DFT results

- CaMgH4 (space group P21/m), -2.25% biaxial strain in the (010) plane: DFT-PBE lattice constant a 5.732 Å, b-axis lattice constant 3.702 Å, c-axis length 5.973 Å, D$_{calc}$ 1.822 g/cm^3, ⟨d$_{NN}$⟩ 1.994 Å, minimum first-shell distance around Mg 1.897 Å
- MnPt5Ni6 (space group P4/mmm), +1% biaxial strain in the (001) plane: DFT-r2SCAN lattice constant a 2.744 Å, c-axis length 20.81 Å, D$_{calc}$ 14.65 g/cm^3, ⟨d$_{NN}$⟩ 2.588 Å, minimum first-shell distance around Pt 2.604 Å, maximum first-shell Pt–neighbour separation r$_{max}$ 2.744 Å
- Si2CGe (space group R3m), -1.5% uniaxial strain along [0001]: DFT-PBE lattice constant a 3.460 Å, c-axis length 17.72 Å, D$_{calc}$ 3.818 g/cm^3, ⟨d$_{NN}$⟩ 2.039 Å, minimum first-shell distance around Ge 2.283 Å, maximum first-shell Ge–neighbour separation r$_{max}$ 2.373 Å
- ε-silver vanadium oxide, -1.5% uniaxial strain along [001]: DFT-PBE lattice constant a 15.56 Å, b-axis lattice constant 3.570 Å, c-axis length 9.429 Å, D$_{calc}$ 4.675 g/cm^3, ⟨d$_{NN}$⟩ 1.792 Å, minimum first-shell distance around Ag 2.292 Å; vs measured: Ag2V4O11 (C2/m): a = 15.48, b = 3.582, c = 9.537 Å (on the paper's own axes)